Computed values

| Formula | Symmetry | Case | observed | Method | Remark | Result |
|---|---|---|---|---|---|---|
| BeZrB | - | (112̄0) thin film, ~8 Å thick, indexed on the ordered crystal's axes, outermost Be replaced by Ga | - | r2SCAN | - | work function 4.5 eV |
| alpha-Bi₂Te₃ | - | two-dimensional (2D) nanosheet, thickness 1 layer | Bi2Te3 (R-3m): electron affinity = 5.2 eV | PBEsol+D3(BJ) | - | electron affinity 4.5 eV |
| AlBNP | P3m1 | (112̄0) surface, 7.9 Å thick film | - | PBEsol | - | electron affinity 3.6 eV |
| Ti₂Ru₃RhAl₂ | P4/mmm | Mn on the Rh site (Mn_Rh), 1 out of 4 | - | r2SCAN+rVV10 | - | density of states within about 0.4 eV of the Fermi level 0.422 states/eV per atom |
| TiSiC₂ | R3m | neutral Ti interstitial (Tiᵢ), 28-atom host supercell | - | rev-vdW-DF2 | - | calculated widest gap near the Fermi level 0.313 eV; calculated gap between filled and empty levels 0.000 eV |
| Mg2Cu3Zn | R-3m | In substituting for Zn, 1 in 4 | - | rev-vdW-DF2 | doubtful | density of states within about 0.4 eV of the Fermi level 0.374 states/eV per atom |
| HfZr₃CN₃ | Amm2 | - | - | PBE+SOC | - | density of states within about 0.4 eV of the Fermi level 0.288 states/eV per atom |
| Nb₃CN₂ | Amm2 | - | - | r2SCAN+D3(BJ)-ATM | - | density of states within about 0.4 eV of the Fermi level 0.400 states/eV per atom |
| Al6P2As3Sb | Cm | - | - | r2SCAN | doubtful | hole mass (harmonic mean over directions) 0.307 m_e |
| Al₂NP | R3m | (112̄0) surface, 10.3 Å thick film | - | PBE+D3 | doubtful: it includes the strain energy of another functional's geometry | surface energy 0.5 J/m2 |
| rutile-type CrO₂ | - | neutral Cr vacancy (V_Cr), O-rich limit, 24-atom supercell | - | PBEsol | - | defect formation energy 0.4 eV |
| Li4Co3OF8 | Cm | Fe substituting for Co (site 2 of 3), 1 in 9 | - | HSE03 | doubtful | calculated widest gap near the Fermi level 2.281 eV |
| WSSe | P3̄m1 | - | WSSe (P3m1): optical gap = 1.84 eV (film, 1 layer, photoluminescence band centre) | PBEsol | - | calculated band gap 0.7 eV |
| Al3In | I4/mmm | (100) surface, 10.5 Å film | - | PBE | - | density of states within about 0.2 eV of the Fermi level 0.466 states/eV per atom |
| CdSn5S6 | Pm | neutral S-on-Sn antisite (site 3 of 5), 24-atom cell, from the pure elements | - | optB86b-vdW | doubtful: it includes the strain energy of another functional's geometry | defect formation energy 1.8 eV |
| Al₂GaNP₂ | P3m1 | Hg on the Ga site (Hg_Ga), 1 out of 4 | - | PBE | - | calculated gap between filled and empty levels 0.000 eV |